Calculated properties

compound	symmetry	system	experimental value	theory	result
AuCu<sub>3</sub>	I4/mmm, no. 139	+3% [001] uniaxial strain	unstrained AuCu3 (Pm-3m): volume = 13.08 Å³/atom (diffraction)	r2SCAN meta-GGA	volume 13.2 Å³ per atom
Mg<sub>3</sub>Hg<sub>2</sub>SeTe<sub>4</sub>	R3m, no. 160	-1% isotropic strain within the (0001) plane	-	HSE06 hybrid DFT	volume 32.5 Å³ per atom
MgMoF6	P-31c	+1.6% biaxial strain in the (0001) plane, other dimensions held	-	CHGNet 0.3.0 (machine-learned potential)	energy relative to the unstrained cell 1.388 meV/atom; mean in-plane stress, positive in tension 0.901 GPa
Ga5N2PAs2	Imm2	-	-	PET-MAD-S 1.6 (machine-learned potential)	volume 17.1 Å³ per atom
Cd2GeSe4	I-42m	-	-	r2SCAN meta-GGA	hole mass (harmonic mean over directions) 0.766 m_e; shear modulus (Hill average) 13.35 GPa; Young's modulus (Hill average) 34.91 GPa; elastic constant C11 44.27 GPa; elastic constant C12 18.01 GPa
Ti<sub>3</sub>O	R32, no. 155	external pressure of 8 GPa	Ti3O (P-31c) at ambient pressure: volume = 13.72 Å³/atom (diffraction)	PET-MAD-S 1.6 (machine-learned potential)	volume 12.9 Å³ per atom
tetragonal AGS	-	-0.8% isotropic strain within the (100) plane	-	DFT (PBEsol)	mean electron mass 0.14 electron masses
ZrMn<sub>2</sub>Zn<sub>3</sub>	P4/mmm, no. 123	-	-	r2SCAN meta-GGA	volume 15.6 Å³ per atom